## Hf2IrPtCu2Al2 (space group P-4m2)
PBEsol results
volume: 15 Å³/atom

## C16H48Ge4Ga2P2 (space group P-1)
HSE06+D3 results
volume: 10 Å³/atom

## Ni₉Pt (space group P-6m2), treated as non-magnetic
PBEsol results
volume: 11 Å³/atom

## Mo2Ni7 (space group C2/m)
r2SCAN results
volume: 11 Å³/atom

## Ni₄PtPdB₂ (space group Amm2), -0.8% biaxial strain parallel to (001)
r2SCAN results
volume: 10 Å³/atom

## LiBrF6 (space group R-3m)
HSE06 results
volume: 16 Å³/atom

## Sb2Se2Te (space group R-3m), -2% uniaxial strain along [11-20]
r2SCAN+D3(BJ) results
volume: 29 Å³/atom
measured: unstrained Sb2Se2Te (R3m): volume 28.79 Å³/atom (diffraction)

## GaTi₃ (space group Cmcm)
HSE06 results
volume: 16 Å³/atom
measured: GaTi3 (P63/mmc): volume 16.54 Å³/atom (diffraction)

## AlGa₃In₂As₆ (space group C2), 36% unlike-species pairs, C2 ordering
PBEsol results
volume: 24 Å³/atom

## Mg₃SeTe₂ (space group I-4m2)
LDA results
volume: 30 Å³/atom

## LiPdSr₂As₂ (space group Pmmn)
PBEsol results
volume: 23 Å³/atom

## NiCo₂Mo₃Si₃ (space group P3m1), uniaxially strained by +2% along [1-100]
r2SCAN+rVV10 results
volume: 14 Å³/atom